Compound	Space group	Case	experiment	Functional	Remark	Computed lowest direct bandgap [eV]
Ge2HfO8Zr	P2, no. 3	-	-	WC	-	3.625
wurtzite magnesium oxide	P63mc, no. 186	-	MgO (Fm-3m): band gap = 7.6 eV	GW (G0W0@PBE)	-	5.561
FeSi-type ruthenium monosilicide	-	-	band gap = 0.26 eV (electrical transport)	DFT (PBE)	-	0.322
BaSrZr2O6	P4/mmm	-	-	vdW-DF-cx	-	3.460
CsLiO6Ta2	Pmm2, no. 25	-	-	r2SCAN+rVV10	-	4.005
MoO9W2	Cmmm, no. 65	-3% isotropic strain within the (001) plane	-	DFT (PBEsol)	-	1.138
AsCd	Pbca, no. 61	-	-	BLYP	doubtful: the gap is so narrow that the bands may be crossed or inverted	0.314
Ge3N8SiSn2	Pm, no. 6	+1% isotropic strain within the (001) plane	-	DFT (PBE)	-	1.141
Cd6S3Se2Te	Cm, no. 8	+0.5% isotropic strain within the (001) plane	-	r2SCAN meta-GGA	-	0.961
Al3InN4	P-43m, no. 215	at p = 1.5 GPa	-	r2SCAN+D4	-	2.969
anatase-type zirconia	I41/amd, no. 141	-	ZrO2 (monoclinic, P21/c): smallest direct gap = 5.3 eV (electron energy loss spectroscopy)	HSE06 hybrid DFT	-	5.829
1T-hafnium diselenide	P-3m1, no. 164	shear strain of +2.25% between the [11-20] and [0001] directions	unstrained HfSe2 (1T, P-3m1): smallest direct gap = 2.02 eV (reflectivity)	GW (G0W0@PBE)	-	2.079
GeLa2O7Si	Cm, no. 8	-	-	PBEsol0	-	6.583
GeSi7	P-4m2, no. 115	-1% isotropic strain within the (001) plane	-	GW (G0W0@PBE)	-	1.210
Li2SrTa2O7	I4/mmm	-1.2% biaxial strain in the (001) plane	Li2SrTa2O7 (Cmcm): optical gap = 3.9 eV (roughly, at an unstated temperature, by diffuse reflectance, on a powder)	HSE03	-	3.930
monoclinic HfO2	P21/c	at 9 GPa	HfO2 (monoclinic, P21/c) at ambient pressure: smallest direct gap = 5.61 eV (powder, 300 K, diffuse reflectance)	GW (G0W0@PBE)	-	6.188
aluminum nitride	-	fixed GaN cell	unstrained AlN (adamantine, P63mc): band gap = 6.2 eV (300 K)	WC	-	3.391
Mg2Pb3Se5	I4/mmm, no. 139	+1.6% [100] uniaxial strain	-	DFT (PBE)	-	0.726
MgZn2O3	Cm	Cm order with 50% unlike pairs	MgZn2O3 (alloy, P63mc): band gap = 3.99 eV (film, optical transmission)	rVV10	-	1.558
BiNaO2	P4mm, no. 99	-	-	vdW-DF-cx	-	1.280
C2SiZr	P3m1, no. 156	-	-	GW (G0W0@PBE)	-	1.603
Ga2In2Se3Te	P3m1, no. 156	shear strain of +3.6% between the [11-20] and [0001] directions	-	HSE06 hybrid DFT	-	0.593
HgSeTe7Zn7	Pm, no. 6	-	-	DFT (PBEsol)	-	0.459
Ga2LaO6Y	P4/mmm, no. 123	at p = 2 GPa	-	r2SCAN meta-GGA	-	4.066